DFT results

Within HSE06, rhombohedral lithium nitride LiN3 (R-3m) (+3.38% [0001]/[1-100] shear strain) is found to have a calculated minimum direct band gap of 5.385 eV.

Experiment gives Na0.5Bi0.5TiO3 (alloy, R3c) an optical gap of 3.03 eV (ceramic, direct-gap Tauc plot, UV-visible Tauc plot). Within mBJ, NaBiTi2O6 (R3) is found to have a calculated minimum direct band gap of 3.478 eV.

Within PBEsol, trigonal actinium oxide Ac2O3 (P-3m1) ((0001)-plane biaxial strain: -2%) is found to have a calculated minimum direct band gap of 3.798 eV.

Within r2SCAN+rVV10, triclinic C16Co2F24S8 (P-1) is found to have a calculated minimum direct band gap of 0.775 eV.

Within HSE06+D3, monoclinic Hf2Te3SeCl4 (Cm) (lattice parameters set to Hf2Te3SCl4 values) is found to have a calculated minimum direct band gap of 1.291 eV.

Zn2SeS (Pmc21) was studied in r²SCAN, where its calculated minimum direct band gap equals 2.255 eV.

Within B3LYP, monoclinic copper bismuth oxide CuBi3O6 (P2/m) is found to have a calculated minimum direct band gap of 1.921 eV.

tetragonal scheelite BiVO4 was studied in TASK, where its calculated minimum direct band gap equals 2.966 eV.

Within evGW0@PBEsol, monoclinic AgTeO3 (P21/m) is found to have a calculated minimum direct band gap of 2.834 eV.

orthorhombic C2H3P (Cmc21) (lattice parameters set to C2H3As values) was studied in HSE06+D3, where its calculated minimum direct band gap equals 4.785 eV and its hole effective mass m_h* harmonically averaged over directions equals 2.684 m_e.

Within r²SCAN, YLu2NbO7 (Cmcm) is found to have a calculated minimum direct band gap of 3.220 eV.

Experiment gives unstrained MgTe (F-43m) a band gap of 3.6 eV. MgTe (Fm-3m) (+1% uniaxial strain along [001]) was studied in M11, where its calculated minimum direct band gap equals 7.720 eV and its median of the energy distribution of optical transitions equals 10.35 eV.